First-principles data

CsCl-type CsI; RPBE; C33 17.0 GPa; C44 1.3 GPa; C66 1.3 GPa [observed: C44 6.29 GPa (CsCl type, single crystal, 298 K, adiabatic)]
sursassite Mn2Al3Si3O11(OH)3; vdW-DF3-opt2; C33 272 GPa; C44 59.9 GPa; C66 86.8 GPa
Bi4Ge3O12 (space group I-43d, cubic); revTPSS; C33 112 GPa; C44 41.0 GPa; C66 41.0 GPa [observed: C44 43.6 GPa (single crystal, 298 K)]
cubic perovskite BaSnO3; optB88-vdW; C33 266 GPa; C44 94.4 GPa; C66 94.4 GPa
spessartine (Mn3Al2Si3O12); DFT-LDA; C33 307 GPa; C44 84.7 GPa; C66 84.7 GPa [observed: C44 95.2 GPa (spessartite, garnet, single crystal, 298 K, 95 mol% spessartite)]
perovskite KZnF3; r²SCAN+D3; C33 150 GPa; C44 37.4 GPa; C66 37.4 GPa [observed: C44 38.1 GPa]
spinel ZnFe2O4; HSE06 hybrid DFT; C33 259 GPa; C44 101 GPa; C66 101 GPa [observed: C44 75.9 GPa (single crystal, 0 K, ultrasound velocity)]
CeSn3 (space group Pm-3m); BEEF-vdW; C33 81.1 GPa; C44 38.8 GPa; C66 38.8 GPa